First-principles data

| formula | space group | case | method | remark | highest-frequency Γ mode without LO–TO splitting [1/cm] | measured |
|---|---|---|---|---|---|---|
| TiIrRhAl6 | #99 | - | DFT (PBEsol) | without LO-TO splitting | 404 | - |
| CaGa2O4 | Cmcm | - | r2SCAN+D3(BJ)-ATM | without LO-TO splitting | 712 | - |
| Ca2ZnSn | #123 | - | HSE12s | without LO-TO splitting | 204 | - |
| MgHgPb2As3P | #1 | - | PET-OMAD-S+D3(BJ) (machine-learned potential) | without LO-TO splitting | 360 | - |
| Pb2SnSTe2 | #156 | (0001) plane strained biaxially by -0.8% | DFT (r2SCAN) | without LO-TO splitting | 181 | - |
| Li2ZnSnSeTe3 | #8 | - | MACE-MPA-0 (machine-learned potential) | without LO-TO splitting | 336 | - |
| KBaBiI6 | P312 | - | DFT (r2SCAN) | without LO-TO splitting | 116 | - |
| PtIn2 | #225 | - | N12 | without LO-TO splitting | 140 | - |
| Mo3Ni | #223 | with the lattice vectors of Ta3Ni | DFT (r2SCAN) | without LO-TO splitting | 177 | - |
| HfRuFe4 | #216 | - | hybrid DFT (HSE06) | without LO-TO splitting | 397 | - |
| NiAu4Cu | #123 | - | DFT (r2SCAN) | without LO-TO splitting | 211 | - |
| WAlO4 | #65 | under uniaxial strain of -4.5% in the [001] direction | HISS | without LO-TO splitting | 947 | - |
| SnGeC | P3m1 | - | DFT (r2SCAN) | without LO-TO splitting | 716 | - |
| P2Te2SeS | #2 | - | DFT (r2SCAN) | without LO-TO splitting | 473 | - |
| GeV2C2Sn | P3m1 | - | DFT (PBEsol) | without LO-TO splitting | 603 | - |
| Y2La2ON3 | Pm | - | DFT (r2SCAN) | without LO-TO splitting | 501 | - |
| ordered Si0.5Sn0.5 | #186 | (0001) plane strained biaxially by -0.5% | MACE-MPA-0 (machine-learned potential) | without LO-TO splitting | 309 | - |
| Ba2MgAu | #123 | - | PET-MAD-S 1.6 (machine-learned potential) | without LO-TO splitting | 152 | - |
| RhAlCu6 | #123 | - | PET-OMat-S (machine-learned potential) | without LO-TO splitting | 303 | - |
| GaBAs2 | #115 | under 12 GPa pressure | DFT (r2SCAN) | without LO-TO splitting | 674 | - |
| Na2TlInBr4 | #10 | under uniaxial strain of -3% in the [100] direction | MACE-MPA-0 (machine-learned potential) | without LO-TO splitting | 145 | - |
| Pb2CaAsBr2Cl | P4/mmm | - | PET-OMAD-S (machine-learned potential) | without LO-TO splitting | 152 | - |
| Sc2Zr2BiSb | #107 | with the lattice vectors of Sc2Ti2BiSb | DFT (r2SCAN) | without LO-TO splitting | 248 | - |
| HfS2 (hafnium disulfide) | #227 | - | DFT (PBEsol) | without LO-TO splitting | 330 | HfS2 (P-3m1): highest zone-centre phonon = 338 cm⁻¹ (Raman at room temperature) |
| hexagonal cadmium telluride | - | (11-20) plane strained biaxially by +2% | Stillinger-Weber (force field) | without LO-TO splitting | 166 | unstrained CdTe (F-43m): highest zone-centre phonon = 141 cm⁻¹ (Raman scattering) |
| SnGe3Se3Te | #6 | biaxially strained by -2.4% in the (001) plane, cell otherwise fixed | rVV10 | without LO-TO splitting | 205 | - |
| KBa2TlI6 | #146 | - | DFT (PBEsol) | without LO-TO splitting | 104 | - |
| InGaAsP | #115 | under uniaxial strain of -0.75% in the [001] direction | DFT (r2SCAN) | without LO-TO splitting | 347 | - |
| YPd3Al2 | #191 | - | DFT (PBEsol) | without LO-TO splitting | 366 | - |
| Zr2SSeTe2 | #156 | under uniaxial strain of -1% in the [11-20] direction | rVV10 | without LO-TO splitting | 276 | - |
| Sc2RhPd | #225 | - | SG4 | without LO-TO splitting | 261 | - |
| Y3CuPbS7 | #173 | - | PET-MAD-S 1.6 (machine-learned potential) | without LO-TO splitting | 352 | - |